Simulation summary

According to GGA-PBEsol, intermetallic MnIrZn4 (space group C2/m) has a cell parameter a of 8.935 angstrom, a lattice constant b of 4.204 angstrom, a c-axis lattice parameter of 5.286 angstrom, a density of 10.54 g cm⁻³, a mean distance to the closest neighbouring atom of 2.476 angstrom and a β angle of the conventional unit cell of 126.2 °.
According to r²SCAN, Rb2Cd2AsBi (space group P4mm) has a cell parameter a of 4.812 angstrom, a c-axis lattice parameter of 8.529 angstrom, a density of 5.715 g cm⁻³ and a mean distance to the closest neighbouring atom of 3.148 angstrom.
At the r²SCAN level, CuTiNS (space group R-3m) (external pressure of 16 GPa) shows a cell parameter a of 3.403 angstrom, a c-axis lattice parameter of 27.96 angstrom, a density of 5.595 g cm⁻³, a mean distance to the closest neighbouring atom of 2.101 angstrom, a shortest Ti–neighbor distance in the first coordination shell of 1.974 angstrom and a maximum first-shell Ti–neighbour separation r_max of 1.996 angstrom.
According to r²SCAN, Ag2HgSnSe4 (space group Pmn21) (+1% uniaxial strain along [001]) has a cell parameter a of 8.448 angstrom, a lattice constant b of 7.468 angstrom, a c-axis lattice parameter of 7.174 angstrom, a density of 6.244 g cm⁻³, a mean distance to the closest neighbouring atom of 2.590 angstrom and a shortest Hg–neighbor distance in the first coordination shell of 2.657 angstrom. When Ag2HgSnSe4 (Pmn21) is measured, a = 8.461, b = 7.34, c = 6.99 Å (diffraction, on the paper's own axes). When unstrained Ag2HgSnSe4 (orthorhombic, Pmn21) is measured, the density is 6.523 g/cm³ (calculated from X-ray data).